Formula  Space group  Case  Theory  Remark  Result  lab value
Ruddlesden-Popper Sr₂HfO₄  I4/mmm  neutral V_{O} center  r²SCAN  -  net moment change per monovacancy (ΔM_vac) 0.00 μB  -
(001) Ca₂SbH surface  P4/nmm  against: InP  band alignment (HSE06, as a correction to r2SCAN+rVV10)  -  HSE06 conduction band offset relative to InP 1.84 eV; HSE06 VBO for holes coming from InP -2.26 eV; minimum band offset relative to InP (HSE06) -2.26 eV  -
CoZn4  P213  -  r2SCAN+rVV10  -  ρ 8.25 g cm⁻³; formation energy with respect to competing phases 71 meV/atom; cohesive energy 2.34 eV atom⁻¹; N(E_F) 0.46 per eV per atom  -
NaLa(CO₃)₂  Pmc2₁  -  HSE06  -  calculated band gap E_g 5.74 eV  -
Ag₁₆Be₈Sn₈CTe₃₂  P1  treated as non-magnetic  r2SCAN+rVV10  -  V/N 29.3 Å³ per atom  -
Tl2F5  C2/c  -  r²SCAN  -  calculated band gap E_g 0.00 eV  -
Rb₂CaCl₄  I4/mmm  -  r²SCAN  -  ρ 2.50 g cm⁻³; formation energy with respect to competing phases 18 meV/atom; cohesive energy 3.72 eV atom⁻¹  -
hexaindium heptasulfide (In₆S₇)  P2₁/m  neutral V_{In} center  r²SCAN  -  net moment change per monovacancy (ΔM_vac) 0.35 μB  -
CuAlGeTe4  I-4  (112) surface  r2SCAN+rVV10  may be polar  surface energy 0.56 J/m^2  -
ordered Rb₀.₅K₀.₅Cl  R3̄m  -  HSE06  -  calculated band gap E_g 6.35 eV  -
minrecordite CaZn(CO₃)₂  -  -  r²SCAN  -  V/N 10.7 Å³ per atom  -
MgNi₂Bi₄  Cmcm  -  r2SCAN+rVV10  -  shear modulus 20 GPa; Young's modulus E 52 GPa  -
(0001) CrTi₂O₆ surface  P3̄1m  -  PBEsol  -  WF 6.67 eV  -
Rh7As  Fm-3m  -  r²SCAN  -  ΔE_f -0.08 eV atom⁻¹  -
γ2-CoZn₁₃  -  -  RPBE  +0.08 eV and −0.14 eV on other faces  E_ad of O using RPBE 0.22 eV  -
LiScSiO4  Pnma  (010) surface  r²SCAN  -  VBM depth below vacuum 6.75 eV  -
Tl₂CdTe₂  P2₁/c  -  r²SCAN  -  shear modulus 7 GPa; Young's modulus E 19 GPa  -
MgBiSb  P4/nmm  -  r2SCAN+rVV10  -  magnetization M 0.00 μ_B/atom  -
Zr₆Ni₂₃  Fm3̄m  -  r2SCAN+rVV10  -  calculated band gap E_g 0.00 eV  -
Ti₆HgTl  Pm3̄  -  r²SCAN  -  ρ 8.12 g cm⁻³; formation energy with respect to competing phases 2 meV/atom; cohesive energy 3.94 eV atom⁻¹; N(E_F) 0.52 per eV per atom  -
SmRhBi  Pnma  (210) surface  the study of adsorption in HSE06+D4 (starting from r2SCAN's structures)  -  adsorption energy ΔE_H calculated with HSE06+D4 -0.79 eV; HSE06-D4 adsorption energy of CO -2.20 eV; E_ads(H) − E_ads(CO) (HSE06+D4) 1.40 eV  -
CuBiSbAs  P4/mmm  -  r²SCAN  -  ΔE_f 0.21 eV atom⁻¹  -
perovskite holmium manganite  -  -  r2SCAN+U  4f levels left out  calculated band gap E_g 0.54 eV  HoMnO3 (P63cm): optical gap = 1.35 eV (powder, absorption edge)
Ti4BN2  Cmcm  neutral N vacancy, N-rich  r²SCAN  -  formation enthalpy 4.44 eV  -
ZrMn₂  P6₃/mmc  double counting: following, kelvin: 600  r2SCAN+DMFT at 600 K, paramagnetic  -  band gap of the paramagnetic state from DMFT 0.0 eV; max. local √⟨m_z²⟩ (DMFT) 2.54 μB  -
(010) Cu₂CdGeTe₃Se surface  Cm  -  RPBE  on (010), next to Cd, Cu and Te  final-state energy E_FS for H₂ dissociation (adjacent fragments, RPBE) 0.75 eV  -
Ti₆Al₇  R3̄m  -  r²SCAN  -  bulk modulus 115 GPa  -
vacancy-ordered double perovskite cesium zirconium chloride  -  -  r2SCAN+rVV10  -  ρ 3.44 g cm⁻³; formation energy with respect to competing phases -161 meV/atom; cohesive energy 4.09 eV atom⁻¹  density = 3.33 g/cm³ (cubic)
BaSrGdBiO6  P21  -  r2SCAN+rVV10  -  shear modulus 64 GPa; Young's modulus E 164 GPa  -
(331) Heusler Rh₂NiSn surface  -  -  r²SCAN  -  surface energy 1.79 J/m^2  -
Fe4Co5Ge  C2/m  -  r²SCAN  -  ΔE_f -0.21 eV atom⁻¹  -
MgRh₂S₄  Fd3̄m  -  r²SCAN  -  bulk modulus 107 GPa  -